{"formula": "MgZnCd2S3Se", "sg": "Cm", "xc": "LDA", "remark": "doubtful: it includes the strain energy of another functional's geometry", "mixing enthalpy with respect to Cm MgCd3S3Se and Cm MgZn3S3Se [meV/atom]": 0.388}
{"formula": "hexagonal ZnSe", "measured": "volume 22.39 Å³/atom (diffraction)", "xc": "PBEsol+D3", "average volume per atom [A^3/atom]": 22.3}
{"formula": "ordered Hf0.5Ti0.5GeO4", "sg": "Cmmm, #65", "xc": "r2SCAN", "formation enthalpy [eV/atom]": -2.63}
{"formula": "MoPt2-type VPt2", "sg": "Immm", "xc": "LAK", "calculated bandgap energy [eV]": 0.00}
{"formula": "SiC", "sg": "P4_2/mnm, #136", "case": "-3% uniaxial strain along [100]", "measured": "unstrained SiC (4H, P63mc): density 3.21 g/cm³", "xc": "r2SCAN", "cell length c [Å]": 3.085, "ρ [g/cm3]": 3.155, "mean distance to the closest neighbouring atom [Å]": 1.852, "shortest center-to-vertex distance in the C coordination polyhedron [Å]": 1.852, "longest C–neighbour distance in the first coordination sphere [Å]": 1.900, "⟨ε⊥⟩ [%]": 0.598}
{"formula": "ordered Ba0.5Sr0.5AgSb0.75As0.25", "sg": "Cm, #8", "xc": "PBEsol", "remark": "doubtful: it relaxed to a cell whose proportions differ from the given one's by over 8%", "average volume per atom [A^3/atom]": 27.9}
{"formula": "Sr-Y-Al compound SrYAl4", "sg": "F-43m, #216", "case": "+0.5% biaxial strain in the (110) plane", "xc": "HSE12s+SOC", "electronic density of states near the Fermi level (within about 0.2 eV) [states/eV per atom]": 0.477, "E_strain [meV/atom]": 0.500, "average of the two in-plane principal stresses (tension taken as positive) [GPa]": 0.750}
{"formula": "GeSi2", "sg": "P-3m1, #164", "case": "+3% biaxial strain in the (0001) plane", "xc": "SCAN+rVV10", "average volume per atom [A^3/atom]": 21.6}